First-principles data

## KY(TeO₃)₂ (Pnma)
r2SCAN0 results
computed minimum direct band gap: 5.27 eV

## RbPb₂Cl₅ (P2₁/c)
r2SCANh results
computed minimum direct band gap: 4.83 eV
experiment: band gap = 4.83 eV (monoclinic)

## monazite cerous phosphate
B3LYP results
computed minimum direct band gap: 4.49 eV

## Bi7O5F11 (C2), on the r2SCAN structure
HISS results
computed minimum direct band gap: 5.89 eV
experiment: band gap = 4.05 eV (UV-vis diffuse reflectance)

## Cs₃Bi₂I₆Cl₃ (P3̄m1), on the r2SCAN+rVV10 structure
G0W0@r2SCAN, plus r2SCAN's shift by spin-orbit coupling results
computed minimum direct band gap: 2.88 eV
experiment: band gap = 2.07 eV

## Zn₂Mo₃O₈ (P6₃mc), on the r2SCAN+U structure
G0W0@HSE06 results
computed minimum direct band gap: 3.33 eV
experiment: smallest direct gap = 1.9 eV (single crystal, photoelectrochemical photocurrent spectrum)

## aluminate sodalite Ca₄Al₆WO₁₆ (I4̄3m)
r2SCAN+rVV10, corrected for spin-orbit coupling results
computed minimum direct band gap: 4.41 eV

## enargite-type copper(I) tetrathiophosphate, on the r2SCAN structure
r2SCAN0 results
computed minimum direct band gap: 3.25 eV

## ZrI3 (Pmmn)
PBE0 results
computed minimum direct band gap: 1.87 eV

## B20 osmium monosilicide
LAK results
computed minimum direct band gap: 0.80 eV
experiment: band gap = 0.34 eV (direct)

## Rb₃Sb₂Br₉ (P3̄m1)
PBE0 results
computed minimum direct band gap: 3.15 eV
experiment: optical gap = 2.48 eV (at an unstated temperature)

## dipotassium tetracyanozincate (Fd3̄m)
BLYP results
computed minimum direct band gap: 6.22 eV

## BaV₂O₆·H₂O (P2₁2₁2₁)
HSE06+D3 results
computed minimum direct band gap: 4.91 eV

## chalcopyrite ZnSnAs2 (I-42d), on the r2SCAN+rVV10 structure
PBE0 results
computed minimum direct band gap: 1.31 eV
experiment: band gap = 0.7 eV

## spinel Yb₂CdS₄
PBE0 results
computed minimum direct band gap: 2.81 eV
experiment: optical gap = 2.5 eV (spinel, approximate, optical absorption)

## matlockite-type lead bromide fluoride
BLYP results
remark: it relaxed far from the starting structure
computed minimum direct band gap: 3.21 eV

## zirconium trisulphide (P2₁/m)
HSE06+D3 results
computed minimum direct band gap: 2.01 eV
experiment: smallest direct gap = 2.57 eV (ZrSe3 type, single crystal, E perpendicular to b, optical absorption)

## TlInP₂Se₆ (P1̄)
vdW-DF-cx results
computed minimum direct band gap: 1.43 eV

## mercury thioindate thiospinel
rVV10 results
computed minimum direct band gap: 0.34 eV
experiment: smallest direct gap = 1.75 eV (optical reflection)

## antifluorite disodium selenide (Fm3̄m), on the r2SCAN+rVV10 structure
mBJ results
computed minimum direct band gap: 4.05 eV

## MgNb2O6 (Pbcn)
DFT-PBEsol results
computed minimum direct band gap: 3.67 eV
experiment: optical gap = 4.2 eV (single crystal, 15 K, optical absorption edge)

## half-Heusler LiCdP (F4̄3m)
PBE0 results
computed minimum direct band gap: 2.02 eV
experiment: band gap = 1.3 eV (half-Heusler)

## neodymium scandium oxide (Pnma), on the r2SCAN structure
HISS results
remark: 4f levels left out
computed minimum direct band gap: 7.06 eV
experiment: NdScO3 (Pnma): band gap = 5.52 eV (film, ellipsometry)

## rock-salt CaSe (Fm-3m)
AM05 results
computed minimum direct band gap: 2.90 eV
experiment: smallest direct gap = 4.9 eV